Calculated properties

[HSEsol] cubic GaCo2Ge (Fm-3m, no. 225), +4.5% biaxial strain in the (001) plane: magnetization M = 0.46 μ_B/atom
[r²SCAN] CdMnSn (P4/nmm) (remark: not the ground state): magnetization M = 0.00 μ_B/atom
[r²SCAN] B19 AuTi: magnetization M = 0.57 μ_B/atom
[HSE06] cubic perovskite SrFeO3 (Pm-3m), -1.5% biaxial strain in the (110) plane: magnetization M = 0.80 μ_B/atom; vs measured: unstrained SrFeO3 (Pm-3m): saturation moment per atom 0.7 μB (in a saturating field, 4 K, pulsed-field magnetization along [111])
[LDA+SOC] L10 NiFe (P4/mmm), +0.5% biaxial strain in the (110) plane: magnetization M = 1.58 μ_B/atom; vs measured: unstrained NiFe (alloy, Fm-3m): saturation moment per atom 1.64 μB (magnetic induction)
[r²SCAN] cubic TaFeSr2O6 (Fm-3m, no. 225) (remark: not the ground state): magnetization M = 0.50 μ_B/atom
[HSE06] tetragonal GaNiFeNb (I-4m2, no. 119): magnetization M = 0.54 μ_B/atom
[PBEsol] tetragonal VNbF6 (I4/mmm, no. 139): magnetization M = 0.00 μ_B/atom
[LDA] tetragonal Ag2PdTi3 (P4/mmm, no. 123): magnetization M = 0.00 μ_B/atom
[HISS] tetragonal Fe2Mn2N (P4/mmm, no. 123): magnetization M = 2.67 μ_B/atom
[HSE06] LaNiO2 (P4/mmm) (remark: doubtful): magnetization M = 0.24 μ_B/atom
[PBEsol+SOC] monoclinic VYOSe2 (C2/m, no. 12): magnetization M = 0.40 μ_B/atom
[HSEsol] rutile VO2 (P42/mnm), +1.5% biaxial strain in the (110) plane: magnetization M = 0.33 μ_B/atom
[HSE06] monoclinic TiMoSe2Te2 (P2/m, no. 10), on the lattice of HfTiSe2Te2: magnetization M = 0.38 μ_B/atom
[PBEsol] Zr2Co2FeNi (C2/m): magnetization M = 0.39 μ_B/atom
[HSE06] Cu2MnGeSe4 (I-42m): magnetization M = 0.62 μ_B/atom
[BEEF-vdW] tetragonal In2CoSc3 (P4/mmm, no. 123), -1.2% biaxial strain in the (110) plane: magnetization M = 0.07 μ_B/atom
[AM05+U] anti-ThCr2Si2-type Er2BiO2 (I4/mmm): magnetization M = 1.12 μ_B/atom
[HSE06] Hg2CuTi-type CoTi2Si (remark: doubtful): magnetization M = 0.75 μ_B/atom
[LDA] CoPd3 (P4/mmm), -2% biaxial strain in the (001) plane: magnetization M = 0.66 μ_B/atom; vs measured: unstrained CoPd3 (phase not stated): saturation moment per atom 0.84 μB
[mBEEF] rhombohedral RhZnF6 (R-3, no. 148): magnetization M = 0.12 μ_B/atom
[MS-PBEl] hexagonal FeTe (P63/mmc, no. 194): magnetization M = 0.81 μ_B/atom
[AM05] CrCo5 (P4/mmm): magnetization M = 1.17 μ_B/atom
[HISS] tetragonal AgTmTe2 (P-421m, no. 113): magnetization M = 0.50 μ_B/atom
[r²SCAN] tetragonal Li3Ti2Hf (P4/mmm, no. 123): magnetization M = 0.33 μ_B/atom
[HSE06] L12 PdNi3: magnetization M = 0.72 μ_B/atom; vs measured: Ni0.75Pd0.25 (alloy, Fm-3m): saturation moment per atom 0.59 μB
[r²SCAN] triclinic ScGd5TeO12 (P1, no. 1): magnetization M = 1.84 μ_B/atom
[HSE06] rhombohedral SnCr2CoO6 (R3, no. 146): magnetization M = 0.30 μ_B/atom
[r2SCAN+SOC] MnCo2Al (Fm-3m): magnetization M = 1.04 μ_B/atom; vs measured: net moment 1 μB/atom (at 4.2 K, by magnetometry, on a polycrystal)
[HSE06] tetragonal SnRh2Cr (I4/mmm, no. 139): magnetization M = 0.00 μ_B/atom
[LDA] Ni3AgN (Pm-3m), +3% biaxial strain in the (001) plane: magnetization M = 0.00 μ_B/atom
[r2SCAN+D3(BJ)] cubic WVTi2 (Fm-3m, no. 225): magnetization M = 0.76 μ_B/atom